tetragonal V4CrMn intermetallic in No. 123 | r2SCAN | volume: 12.3 Å³/atom
hexagonal Mg2CaBN3 in No. 194 | rSCAN | volume: 14.3 Å³/atom
tetragonal LiSr2PO in No. 123 | r2SCAN | volume: 20.5 Å³/atom
Sc2ZnSb in Amm2 | PBEsol | volume: 20.9 Å³/atom
hexagonal ScZn2 intermetallic in No. 191 | r2SCAN-L | volume: 17.1 Å³/atom
tetragonal Si2CGe in No. 122 | LDA | volume: 14.6 Å³/atom
orthorhombic ruthenium platinum oxide (RuPtO4) in No. 65, at p = 6 GPa | r2SCAN | volume: 10.4 Å³/atom
monoclinic SnPb3F4Br4 in No. 8, uniaxial [010] strain of +1.6% | rVV10 | volume: 27.0 Å³/atom
CrB-type VB in Cmcm, -1.6% uniaxial strain along [010] | LAK | volume: 9.1 Å³/atom [measured: unstrained VB (Cmcm): volume = 9.43 Å³/atom (diffraction)]
high-pressure clinoenstatite (magnesium metasilicate) in No. 15, at p = 2 GPa | rigid-ion Morse (force field) | volume: 10.2 Å³/atom [measured: MgSiO3 (Pbca) at ambient pressure: volume = 10.39 Å³/atom (diffraction)]
EuOCl in R-3m | HSE06 | volume: 22.2 Å³/atom [measured: EuOCl (P4/nmm): volume = 17.54 Å³/atom (diffraction)]
LiNbO3-type ZnSnO3 in R3c | SevenNet-l3i5 (machine-learned potential) | volume: 11.7 Å³/atom
orthorhombic potassium gold sulfide (KAuS) in No. 63 | HSE06 (remark: doubtful: it relaxed to a cell whose proportions differ from the given one's by over 8%) | volume: 29.0 Å³/atom [measured: volume = 26.89 Å³/atom (diffraction)]
orthorhombic VRuPtAu intermetallic in No. 47, (100) biaxial strain, ε = +3% | MACE-MPA-0 (machine-learned potential) | volume: 15.4 Å³/atom
monoclinic Mg2Bi2AsP in No. 5 | r2SCAN | volume: 27.3 Å³/atom
trigonal barium strontium copper arsenide (BaSrCu2As2) in No. 164 | r2SCAN+SOC | volume: 23.7 Å³/atom
CdSe in Fm-3m | AM05 | volume: 22.5 Å³/atom [measured: CdSe (P63mc): volume = 28.05 Å³/atom (diffraction)]
MgMoIr2 in P4/mmm | r2SCAN | volume: 14.9 Å³/atom
rhombohedral ordered Cd0.5Zn0.5S in No. 160 | MS1 | volume: 22.7 Å³/atom
FrLiHgTe2 in I-4m2 | PET-MAD-S 1.6 (machine-learned potential) | volume: 35.2 Å³/atom
Cu2MgSiS3Te in Cm | HISS | volume: 20.8 Å³/atom
tetragonal ruthenium zirconium germanide (Ru2ZrGe) in No. 123 | r2SCAN | volume: 15.2 Å³/atom
CsCl-type CsI in Pm-3m, at 2 GPa | vdW-DF | volume: 44.6 Å³/atom [measured: CsI (Pm-3m) at ambient pressure: volume = 47.62 Å³/atom (diffraction)]
CdI2-type stannic selenide | r2SCAN+rVV10 | volume: 26.3 Å³/atom [measured: volume = 25.73 Å³/atom (diffraction)]